crystal  space group  case  observed  method  volume [Å³ per atom]
Pb2Be(BO3)2  C2  -  -  r2SCAN+rVV10  13.6
Al₈C₃N₄  R-3m, no. 166  -  volume = 10.93 Å³/atom (diffraction)  r2SCAN  11.0
TlKSe₂  I4/mcm, no. 140  -  -  HSE06  30.0
VNiLiF₆  P4₂nm, no. 102  -  -  r2SCAN  10.8
FrCrF4  P-62m  -  -  r2SCAN+U+rVV10  17.4
BaTe2  Pa-3  -  -  r2SCAN  47.2
Cs₃BAs₂  C2/c, no. 15  -  -  r2SCAN  39.7
KNaNi2O4  Pmm2  -  -  r2SCAN+U  13.1
CdO₂H₂  Cmc2₁, no. 36  -  CdO2H2 (Cm): volume = 9.85 Å³/atom (diffraction)  r2SCAN+D4  9.6
PdCoTl₂F₆  P4/mmm, no. 123  -  -  r2SCAN+U  15.0
Tm2Ag5In  I41/amd  no spin  -  PBE  20.6
BeLiN  P2₁/c, no. 14  -  volume = 8.58 Å³/atom (diffraction)  r2SCAN  8.4
CdFeMo2O8  I-4  -  -  r2SCAN+U  11.8
Fe₃O₁₀S₂  P-1, no. 2  -  -  r2SCAN  11.4
corundum-type Co₂O₃  -  spin-unpolarized  -  r2SCAN+rVV10  8.3
Mn₂NaCsAs₂  P4/nmm, no. 129  -  -  r2SCAN+rVV10  24.7
ReCrK₂O₆  Fm-3m, no. 225  -  -  r2SCAN  11.5
VCaH₄  P4/mmm, no. 123  -  -  r2SCAN  9.2
Re₂Dy₃B₁₀  P2/m, no. 10  -  -  PBE  10.8
LuAcWO6  P6322  -  -  r2SCAN  15.2
KH₄F₅  C222₁, no. 20  -  -  r2SCAN+rVV10  12.4
ZnSr₂O₂Br₂  P2₁/m, no. 11  -  -  HSEsol  24.9
IrPS  P2₁3, no. 198  -  -  r2SCAN+rVV10  15.1
Ni₄NaSb₂  R-3m, no. 166  -  -  r2SCAN  17.5
Li₄H₇N₃  Pmm2, no. 25  -  -  HSE06  9.3
InAu₃  I4/mmm, no. 139  -  InAu3 (Pmmn): volume = 17.98 Å³/atom (diffraction)  r2SCAN  18.4
PdK₂F₆  P-3m1, no. 164  -  volume = 14.68 Å³/atom (diffraction)  r2SCAN  14.5
PtOF₂  P2₁/m, no. 11  -  -  r2SCAN+D4  12.6
paraelectric SbSI  Pnma  -  volume = 29.49 Å³/atom (diffraction)  r2SCAN+D4  30.6
FeTh₃Sb₅  P6₃/mcm, no. 193  -  -  r2SCAN  26.8
CoAlO3  R32  no spin  -  r2SCAN+U  8.5
CaCd2Sb2  P-3m1  -  volume = 28.44 Å³/atom (diffraction)  HSE06  29.1